First-principles data

r2SCAN meta-GGA run on ordered Cd₀.₅Zn₀.₅Te [#31], -1% (001) biaxial strain finished: total energy per atom referenced to zero strain = 1.948 meV/atom, direction-averaged in-plane stress σ_ip (positive for tension) = -0.914 GPa
GFN1-xTB (tight binding) run on Nb [Im-3m] finished: longitudinal acoustic velocity (polycrystalline average) = 4.254 km/s, polycrystalline transverse sound velocity = 2.045 km/s, Debye characteristic temperature from elastic data = 256.3 K; vs experimental value: longitudinal speed of sound 5.03 km/s (ultrasonic), transverse speed of sound 2.1 km/s (polycrystal, 293 K), Debye temperature 275 K (bcc, 298 K)
DFT (PBEsol) run on rock-salt LaS [Fm-3m] finished: lattice parameter a = 5.809 Å, density = 5.793 g/cm3, avg. NN distance r_NN = 2.904 Å; vs experimental value: a = 5.84 Å (rock-salt), density 5.75 g/cm³ (293 K)
r2SCAN+rVV10 run on ordered MoVS₃.₅Se₀.₅ [#6], uniaxial ε_[001] = -3%, ε_⊥ = 0 finished: calculated E_gap = 0.0 eV
revPBE run on fcc nickel finished: magnetic moment = 0.7 μ_B/atom; vs experimental value: saturation moment per atom 0.6 μB (fcc)
HSE03 run on InGa₅As₆ [#8] finished: calculated lowest direct band-gap energy E_dir = 0.557 eV
PBEsol+D3(BJ)-ATM run on Na4SiGeO6 [Cm], at 3 GPa finished: mean atomic volume = 12 Å³ per atom
HSE03 run on ordered ScIn₀.₅Ga₀.₅O₃ [#146], -1.5% [11̄00] uniaxial strain finished: calculated E_gap = 4.7 eV
DFT (PBE) run on Ru₄SiPb [#187] finished: magnetic moment = 0.2 μ_B/atom
r2SCAN+rVV10 run on rhombohedral CrCl3 [R-3] finished: mean atomic volume = 22 Å³ per atom; vs experimental value: CrCl3 (P3212): volume 22.60 Å³/atom (diffraction)
r2SCAN meta-GGA run on monoclinic potassium hexachlorostannate finished: mean atomic volume = 28 Å³ per atom; vs experimental value: K2SnCl6 (P4/mnc): volume 27.61 Å³/atom (diffraction)
DFT (PBEsol) run on BaSrZrSnO₆ [#47] finished: mean atomic volume = 14 Å³ per atom